| crystal | symmetry | case | method | result | observed |
|---|---|---|---|---|---|
| BiAl3Te6 | P-31c | - | r²SCAN+rVV10 | volume per atom 43 Å³/atom | - |
| monoclinic Co3Se4 | P21/m, No. 11 | - | r²SCAN | volume per atom 19 Å³/atom | Co3Se4 (C2/m): volume = 16.40 Å³/atom (diffraction) |
| hexagonal InN2Sc2 | P63/mmc, No. 194 | - | r²SCAN | net magnetization 0.0 μB per atom | - |
| CsAg(NO3)F | P-6m2 | - | r²SCAN | bulk modulus B 32 GPa | - |
| rhombohedral NiO3Pd | R-3, No. 148 | - | r²SCAN+U | volume per atom 10 Å³/atom | - |
| Ag3ScO3 | P-1 | - | r²SCAN | volume per atom 14 Å³/atom | - |
| hexagonal Co3GaMn2 | P63/mmc, No. 194 | - | r²SCAN | volume per atom 13 Å³/atom | - |
| tetragonal Mn7N2Ti5 | I-4m2, No. 119 | - | r²SCAN | shear modulus μ 103 GPa; elastic modulus 238 GPa | - |
| monoclinic Al2BaGe | P21/m, No. 11 | - | r²SCAN | net magnetization 0.0 μB per atom | - |
| triclinic Cu3O4 | P-1, No. 2 | - | r²SCAN+rVV10 | net magnetization 0.0 μB per atom | - |
| orthorhombic DyMnSi | Cmcm, No. 63 | - | r²SCAN | density ρ 6.72 g/cm3; electronic DOS g(EF) 0.57 per eV per atom | - |
| trigonal MgN4Nb2 | P3, No. 143 | - | r²SCAN+rVV10 | formation enthalpy -1.2 eV/atom | - |
| rhombohedral O5ScSr4 | R-3m, No. 166 | - | r²SCAN | highest magnetic moment on any atom 0.39 μ_B; μ0M 0.03 T; abs((N_↑ − N_↓)/(N_↑ + N_↓)) at EF 40 %; energy of the lowest non-ferromagnetic order relative to the ferromagnetic state 22 meV per magnetic atom | - |
| Ba2Ti3Sb4 | Ibam | double counting: fixed, bands: r2scan, kelvin: 600 | r²SCAN+DMFT at 600 K with a fixed double counting | magnetic-ion contribution to the states at the poorer edge of the DMFT gap (0 if there is no gap or a wide band sets it) 0.00 % | - |
| trigonal Bi2Ge2Se5 | P-3m1, No. 164 | - | r²SCAN+rVV10 | bulk modulus B 31 GPa | - |
| cubic AlNbTiV | F-43m, No. 216 | - | r²SCAN | net magnetization 0.2 μB per atom | - |